Computed values

compound & space group & system & theory & remark & result & measured \\
\hline
MoReS₄ & P6̄m2, no. 187 & - & r2SCAN & - & Fermi-level density of states 0.876 states/eV per atom & - \\
Au2BrI & Amm2 & +1% biaxial strain in the (010) plane & PBE+D3 & - & Fermi-level density of states 0.088 states/eV per atom & - \\
LaYPt₄Ga₄ & P4mm, no. 99 & ε_biax = +2% in the (001) plane, all other strains zero & PBE & doubtful & Fermi-level density of states 0.671 states/eV per atom & - \\
Ni₂GeSi & Pmc2₁, no. 26 & biaxial ε∥ = +3%, (001) plane & optB86b-vdW & - & Fermi-level density of states 0.325 states/eV per atom & - \\
Ti₂AgCu & P4mm, no. 99 & biaxial ε∥ = +1.5%, (001) plane & r2SCAN & - & Fermi-level density of states 0.552 states/eV per atom; mean Fermi speed 3.788 10⁵ m/s; strain energy 3.313 meV per atom; average of the two in-plane principal stresses (tension taken as positive) 2.259 GPa & - \\
PtZnSb₂ & P3̄m1, no. 164 & - & r2SCAN & - & Fermi-level density of states 0.379 states/eV per atom; mean Fermi speed 6.199 10⁵ m/s & - \\
C54 NbSi2 & Fddd & - & r2SCAN & - & Fermi-level density of states 0.276 states/eV per atom & - \\
ScCd4 & I4/m & -2% uniaxial strain along [001] & PBE & - & Fermi-level density of states 0.545 states/eV per atom & - \\
LuAuSn & P6₃mc, no. 186 & 6 GPa & PBEsol & - & Fermi-level density of states 0.151 states/eV per atom & - \\
NbWS₃Se & P3m1, no. 156 & - & PBE+D3(BJ) & - & Fermi-level density of states 0.450 states/eV per atom & - \\
Mn₆AuGaC₂ & P4/mmm, no. 123 & biaxial ε∥ = +1%, (100) plane & WC & - & Fermi-level density of states 0.836 states/eV per atom; electron spin polarization in an energy window around EF -18.53 %; maximum atom-resolved spin moment 2.904 μ_B & - \\
CuPt-ordered Ga₂AsSb & R3m, no. 160 & - & PBEsol & - & Fermi-level density of states 0.018 states/eV per atom & - \\
Cu₅CoSn₂ & Pmm2, no. 25 & 2.5 GPa & PBEsol & - & Fermi-level density of states 0.541 states/eV per atom & - \\
1T-niobium(IV) telluride & P3̄m1, no. 164 & - & LDA & - & Fermi-level density of states 0.639 states/eV per atom; mean Fermi speed 4.697 10⁵ m/s & - \\
In₂PSb & R3m, no. 160 & - & PBE & - & Fermi-level density of states 0.046 states/eV per atom & - \\
HfFeSe & F-43m & - & PBE & - & Fermi-level density of states 0.089 states/eV per atom & - \\
TaW₃ & Fm3̄m, no. 225 & - & RPBE & - & Fermi-level density of states 0.433 states/eV per atom; mean Fermi speed 7.008 10⁵ m/s & - \\
nickel disilicide & Fm3̄m, no. 225 & biaxial ε∥ = +1.5%, (111) plane & r2SCAN & - & Fermi-level density of states 0.270 states/eV per atom; mean Fermi speed 6.552 10⁵ m/s; strain energy 5.925 meV per atom; average of the two in-plane principal stresses (tension taken as positive) 4.554 GPa & - \\
Sn₄S₂TeSe & Pm, no. 6 & lattice fixed to that of Ge₄S₂TeSe & LDA & - & Fermi-level density of states 0.050 states/eV per atom & - \\
VW & Cmmm, no. 65 & biaxial ε∥ = -2%, (001) plane & PBE & - & Fermi-level density of states 0.861 states/eV per atom; mean Fermi speed 5.220 10⁵ m/s; average of the two in-plane principal stresses (tension taken as positive) -7.546 GPa & - \\
Mn₃Ni₃AsP₂ & P6̄2m, no. 189 & - & optB88-vdW & not the ground state & Fermi-level density of states 0.766 states/eV per atom; electron spin polarization in an energy window around EF -44.98 %; maximum atom-resolved spin moment 2.542 μ_B & - \\
CoMn₃Te₄ & C2/m, no. 12 & - & r2SCAN & - & Fermi-level density of states 0.537 states/eV per atom; electron spin polarization in an energy window around EF 39.89 %; maximum atom-resolved spin moment 4.162 μ_B & - \\
HfWSi₄ & F222, no. 22 & - & PBEsol & - & Fermi-level density of states 0.279 states/eV per atom & - \\
BaPbO₂S & P4/mmm, no. 123 & 10 GPa & PBE & - & Fermi-level density of states 0.239 states/eV per atom & - \\
ZrNbN₂ & I4₁/amd, no. 141 & biaxial ε∥ = +1%, (001) plane & LDA & - & Fermi-level density of states 0.454 states/eV per atom; average of the two in-plane principal stresses (tension taken as positive) 7.151 GPa & - \\
TaVSi₂ & R3̄m, no. 166 & - & PBEsol & - & Fermi-level density of states 0.772 states/eV per atom; mean Fermi speed 4.285 10⁵ m/s & - \\
Pd3Cd3Sb2 & Pm & - & WC & - & Fermi-level density of states 0.397 states/eV per atom & - \\
rock-salt chromium(III) nitride & Fm3̄m, no. 225 & - & r2SCAN+rVV10 & not the ground state & Fermi-level density of states 0.358 states/eV per atom; mean Fermi speed 2.513 10⁵ m/s; electron spin polarization in an energy window around EF 77.75 %; maximum atom-resolved spin moment 2.874 μ_B & ordered moment = 2.4 μB (for Cr, in the orthorhombic phase below the Néel point, by neutron diffraction) \\
Ge₂Ga₂Te₅ & P3̄m1, no. 164 & 3 GPa & r2SCAN & - & Fermi-level density of states 0.319 states/eV per atom & - \\
HfWAl & P6̄m2, no. 187 & lattice fixed to that of TiWAl & PW91 & - & Fermi-level density of states 0.380 states/eV per atom; mean Fermi speed 6.683 10⁵ m/s & - \\
MgP₂TiSe₆ & C2, no. 5 & - & PBE+D3(BJ) & not the ground state & Fermi-level density of states 0.572 states/eV per atom; electron spin polarization in an energy window around EF 62.29 %; maximum atom-resolved spin moment 0.749 μ_B & - \\
Y₂CoTiO₆ & Fm3̄m, no. 225 & lattice fixed to that of La₂CoTiO₆ & r2SCAN & - & Fermi-level density of states 0.436 states/eV per atom; electron spin polarization in an energy window around EF -100 %; maximum atom-resolved spin moment 2.548 μ_B & - \\